Computed values

In2GaAlN4 (Cm) was studied in GGA-PBE, where its theoretical Eg equals 0.8 eV. Au2Ag (No. 71) was studied in GGA-PBEsol, where its theoretical Eg equals 0.0 eV. Within r²SCAN, Sn6CuAuAg4 (No. 148) is found to have a theoretical Eg of 0.0 eV. A sheet of Zr2PtSe2S4 was studied in HSE06@PBE, where its theoretical Eg equals 2.0 eV. Within WC, the (11-20) surface of WC-type VN (P-6m2) (6.8 Å film) is found to have a theoretical Eg of 0.0 eV. As measured, bulk VN (NaCl type, Fm-3m) has a band gap of 0 eV (a metal, no gap). A two-dimensional crystal of GaAl5Se4S2 was studied in GGA-PBE, where its theoretical Eg equals 2.0 eV. A two-dimensional crystal of ordered Hf0.5Zr0.5SnN2Cl2 was studied in GGA-PBEsol, where its theoretical Eg equals 1.4 eV. Within GGA-PBEsol, the (11-20) face of ordered Mg0.75Zn0.25S (No. 166) (3.6 Å film) is found to have a theoretical Eg of 3.1 eV. Within LDA, a two-dimensional crystal of ordered HfSe0.25S1.75 (remark: doubtful) is found to have a theoretical Eg of 0.9 eV. Within PW91, the (010) surface of FeB-type HfSi (Pnma) (9.4 Å film) is found to have a theoretical Eg of 0.0 eV. Within GGA-PBE, Ga2Zn3O6 (No. 8) is found to have a theoretical Eg of 0.9 eV. The (0001) surface of beta-Si3N4 (P63/m) (4.4 Å film) was studied in HSE06@PBE, where its theoretical Eg equals 2.7 eV. In experiments on bulk Si3N4 (cubic spinel, Fd-3m), the band gap is 4.8 eV (powder, soft X-ray absorption and emission spectroscopy). The (11-20) face of NbSc (No. 187) (6.1 Å film) was studied in PBEsol+SOC, where its theoretical Eg equals 0.0 eV. Within rev-vdW-DF2, Bi2MnP2I2 (No. 166) is found to have a theoretical Eg of 0.0 eV. Within HSE06@PBE, ordered In0.75Al0.25As (No. 6) is found to have a theoretical Eg of 0.8 eV. Within HSE06@PBE, ordered W0.25Mo0.75SeS0.5Te0.5 (No. 6) is found to have a theoretical Eg of 1.2 eV.